In3Ga2P2Sb3 (C2) by MACE-MPA-0 (machine-learned potential) → elastic Debye temperature θ_D 231.5 K
Sc2MoC2 (C2/c) by PBEsol → elastic Debye temperature θ_D 624.5 K
Cs5H4F (R-3m, No. 166) by PBEsol → elastic Debye temperature θ_D 154.0 K
V6PbBa2O18 (C222, No. 21) by PBEsol → elastic Debye temperature θ_D 297.5 K
ScCuIn (P63/mmc) by PBEsol → elastic Debye temperature θ_D 326.7 K
AlAgTa (I4mm, No. 107) by HSE06 → elastic Debye temperature θ_D 279.3 K
Ge3C (R-3m, No. 166) by r²SCAN → elastic Debye temperature θ_D 437.5 K
SrPbTeO6 (P312) by PBEsol → elastic Debye temperature θ_D 332.8 K
ordered In0.5Al0.5As0.25Sb0.75 (P-4m2, No. 115) by LDA → elastic Debye temperature θ_D 248.4 K
AgMgKTe2 (I-4m2, No. 119) by PBEsol → elastic Debye temperature θ_D 147.3 K
Sr2CuO3 (Immm) by PBEsol → elastic Debye temperature θ_D 448.5 K [measured: Debye temperature 424 K (calorimetric, relaxation calorimetry)]
GaCu2Ir (P4/mmm, No. 123) by PBEsol → elastic Debye temperature θ_D 362.6 K
GaRu3Sc2 (Cmmm, No. 65) by HSE06 → elastic Debye temperature θ_D 401.4 K
TaPd3 (Pmmn) by HSE06 → elastic Debye temperature θ_D 320.5 K
Ru2PtTi (P4/mmm, No. 123) by SOGGA → elastic Debye temperature θ_D 465.0 K
GaSc6N7 (Immm, No. 71) by PBEsol → elastic Debye temperature θ_D 833.0 K
LaRbSe2 (P-3m1, No. 164) by PBEsol → elastic Debye temperature θ_D 194.7 K
Hf2ZrTa3Ti6 (Cmmm) by PBEsol → elastic Debye temperature θ_D 228.5 K
ZrSi (Fm-3m) by PET-OMAD-S (machine-learned potential) → elastic Debye temperature θ_D 352.1 K
Ba3OSe2 (P-3m1, No. 164) by PBEsol → elastic Debye temperature θ_D 194.2 K
NaCd2GaSe4 (Pmn21) by MACE-MPA-0+D3(BJ) (machine-learned potential) → elastic Debye temperature θ_D 161.0 K
HgLiSBr (P3m1, No. 156) by PBEsol → elastic Debye temperature θ_D 160.9 K
VNiSi (P63/mmc) by PBEsol → elastic Debye temperature θ_D 564.5 K
LiSbSe2 (R-3m, No. 166) by PBEsol → elastic Debye temperature θ_D 261.7 K